First-principles data

r2SCAN with HSE06 band edges predicts that the Zn_Sn defect in wurtzstannite copper zinc tin sulfide (growth conditions most conducive to defect formation) has a ΔH_f (E_F = E_VBM + E_g/2) of 1.41 eV.
r2SCAN predicts that the Hf1 O6 Si2(11-1) surface (space group C2/c) (O-terminated, with Si beneath) has a Δz of surface O (positive away from the slab center) of -0.18 angstrom.
HSE06 predicts that the Al_Si defect in Ba1 O7 Si2 Zn2 (space group Cmcm) (remark: further charges may be stable) has a (0/+) CTL above the VBM of 0.52 eV, a donor ionization energy (0/+) of 4.74 eV, an acceptor ionization energy (−/0) of 1.06 eV and a (−/0) CTL below the CBM of 4.21 eV.
r2SCAN+rVV10 gives magnesium hydroxide chloride (space group P63mc) a formation enthalpy of -2.06 eV atom⁻¹. In experiments on Mg(OH)Cl (phase not stated), the formation enthalpy is -2.072 eV/atom (298 K).
r2SCAN with HSE06 band edges gives the Ba_i defect in Ba2 Ge1 (space group Pnma) (remark: further charges may be stable) a (+/2+) CTL above the VBM of 0.30 eV, a (+/2+) CTL below the CBM of 0.02 eV, a (0/+) CTL above the VBM of 0.31 eV and a donor ionization energy (0/+) of 0.00 eV.
r2SCAN gives the C6 Mn23(110) surface (space group Fm-3m) (terminated by 5 Mn, with 2 C beneath and, on the other side, Mn9C2-terminated, with 5 Mn and C beneath) an average surface energy of 1.92 J m⁻² and an average isotropic surface stress (positive = tensile) of 0.7 N/m.
r2SCAN gives the Ho2 O14 S2 Te2 Zn1(001) surface (space group P-1) (terminated by half a layer of Zn, with O beneath) (remark: 4f levels left out) an unoccupied surface-state depth (E_c − E_ss) of 0.77 eV and an isotropic surface stress f (tensile positive) of -0.1 N/m.
r2SCAN with HSE06 band edges gives Al on P's site in Ca3Al2P4 (space group C2/c) (site 8f at 0.11 0.33 0.48) (remark: further charges may be stable) a no. of unpaired e⁻ (charge +4) of 0.00, a no. of unpaired e⁻ (charge +3) of 1, a no. of unpaired e⁻ (charge +1) of 1, a no. of unpaired e⁻ (charge 0) of 2, a no. of unpaired e⁻ (charge -1) of 1 and a no. of unpaired e⁻ (charge -2) of 0.00.
r2SCAN with HSE06 band edges gives the V_Ca defect in Al1 Ca3 N3 (space group P21/c) (4e site (0.35, 0.72, 0.8)) a 300 K emission peak width (FWHM) for capture of a CBM electron by the -1 charge state of 0.48 eV.
r2SCAN+rVV10 with HSE06 band edges gives the Mg_Cu defect in Cu1 Rb2 Se4 Ta1 (space group Fddd) a luminescence band width at room temperature for capture of a hole by the defect with charge 0 of 0.24 eV.
HSE06 predicts that Cd on Ag's site in AgMoO2(PO4) (space group P21/c) (site 4e at 0.37 0.7 0.86) (remark: further charges may be stable) has a (0/+) CTL above the VBM of 2.42 eV and a donor ionization energy (0/+) of 0.93 eV.
HSE06 predicts that the Pb_Tl defect in thallium bismuth telluride (space group R-3m) (remark: further charges may be stable) has a (0/+) CTL above the VBM of 0.67 eV and a donor ionization energy (0/+) of 0.00 eV.
r2SCAN predicts that the orthorhombic lanthanum gallate(001) surface (terminated by 2 O, with O beneath, from the bulk band edges) has an electron affinity of 2.13 eV.
r2SCAN gives the Au2 Zr1(101) surface (space group I4/mmm) (Zr-terminated, with Au beneath and, on the other side, Au-terminated, with Au beneath) an average surface energy of 1.80 J m⁻² and an average isotropic surface stress (positive = tensile) of 0.9 N/m.
r2SCAN+U gives the fresnoite-type K2V3O8(100) surface (K-terminated, with O and VO beneath) an energy of occupied surface states above the valence band maximum of 0.20 eV and an isotropic surface stress f (tensile positive) of 0.9 N/m.
r2SCAN gives C on Al's site next to Cl on O's site in alpha-Al2O3 (space group R-3c) (remark: C_Al–Cl_O(-3) has rearranged away from the named sites; C_Al–Cl_O(-4) can rearrange into a lower defect; C_Al–Cl_O(-4) has rearranged away from the named sites; C_Al–Cl_O(-4) may not be converged; C_Al–Cl_O can rearrange into a lower defect) a (4−/3−) CTL above the VBM of 6.04 eV.
r2SCAN+rVV10 with HSE06 band edges gives the V_S defect in Cd5 S4 Te1 (space group I-4m2) (4f position, fractional coordinates 0, 0.5, 0.64, optimal growth conditions for forming this defect) a formation energy at the VBM for charge state +2 of 0.26 eV, a formation energy at the VBM for charge state +1 of 1.28 eV, a formation energy at the VBM for charge state 0 of 1.29 eV, a formation energy at the VBM for charge state -1 of 2.94 eV and a formation energy at the VBM for charge state -2 of 4.63 eV.
r2SCAN with HSE06 band edges gives Li on Zn's site in ZnZrNb2O8 (space group P2) (in the growth that favours it most) a formation energy at the VBM for charge state +2 of 0.71 eV, a formation energy at the VBM for charge state 0 of 1.82 eV and a formation energy at the VBM for charge state -1 of 2.76 eV.
r2SCAN predicts that the Ca1 Mn2 P2(103) surface (space group I4/mmm) (Mn-terminated, with P beneath) has a specific surface energy of 0.70 J m⁻².
r2SCAN predicts that a dilute Al dopant in TiSi2-type titanium digermanide (remark: it replaces Ge; with a chemical potential of 0.0 eV for the replaced atom) has an E_sol relative to the pure solute element of -0.10 eV.
r2SCAN gives the (010) surface of CaSnO3 (space group Pnma) (ending in CaO over O, from the bulk band edges) a VBM depth below vacuum of 5.21 eV. As measured, CaSnO3 (Pnma) has an ionisation energy of 8.305 eV (film, 12 nm, in situ UPS).
HSE06 gives the (201) surface of Cu2CdSiSe2S2 (space group C2) (ending in Cu over Se, from the bulk band edges) an electron affinity of 3.90 eV.
r2SCAN with HSE06 band edges gives the S_N defect in chalcopyrite-type CuPN2 a (−/+) CTL above the VBM of 2.48 eV and a (−/+) CTL below the CBM of 0.80 eV.
r2SCAN predicts that Hf_In-Hf_In in IGZO (space group P2/m) (ordered alloy structure) has an E_bind ((Hf_In-Hf_In)²⁺ formed from Hf_In⁺ + Hf_In⁺, > 0 is attractive) of 0.03 eV.
r2SCAN gives the Ag1 Al1 Mg2 S4(110) surface (space group I-42m) (S-terminated, with 2 Mg beneath, from the bulk band edges) an electron affinity of 3.27 eV.
r2SCAN predicts that the Gd3 La5 O12(01-1) surface (space group P1) (O-terminated, with La2GdO3 beneath, from the bulk band edges) has a VBM depth below vacuum of 4.67 eV.
HSE06 predicts that the (10-12) surface of hexagonal BaTiO3 (space group P63/mmc) (ending in 2 O over BaO (out of Ba4O4), Ti and O, from the bulk band edges) has an electron affinity of 3.35 eV. When BaTiO3 (phase not stated) is measured, the electron affinity is 3.82 eV (conduction band minimum relative to vacuum).
r2SCAN+rVV10 predicts that the vacancy-ordered double perovskite rubidium hexachlorozirconate(111) surface (space group Fm-3m) (RbCl3-terminated, with Zr beneath) has an isotropic surface stress f (tensile positive) of 0.0 N/m.
r2SCAN+rVV10 gives the La4 S1 Se3(110) surface (space group Cmmm) (terminated by 2 La, with 2 Se beneath) an E_vac − E_F of 3.36 eV.
r2SCAN+rVV10 with HSE06 band edges gives the N_O defect in O9 Se2 V2 (space group P21/c) (Wyckoff position 4e (0.06, 0.54, 0.84), at the chemical potential limit most favorable to the defect) (remark: further charges may be stable) a formation energy at the VBM for charge state +3 of 0.38 eV, a formation energy at the VBM for charge state +2 of 0.65 eV, a formation energy at the VBM for charge state +1 of 2.21 eV, a formation energy at the VBM for charge state 0 of 4.15 eV and a formation energy at the VBM for charge state -1 of 6.03 eV.
r2SCAN with HSE06 band edges predicts that the V_S defect in vysotskite (palladium(II) sulfide) (remark: further charges may be stable) has a (+/2+) CTL above the VBM of 0.60 eV, a (+/2+) CTL below the CBM of 0.25 eV, a (0/+) CTL above the VBM of 0.75 eV and a donor ionization energy (0/+) of 0.10 eV.
r2SCAN predicts that the B10 Rh14 Sr5(010) surface (space group Fmmm) (terminated by 5 B, with 10 Rh beneath) has an E_vac − E_F of 5.31 eV.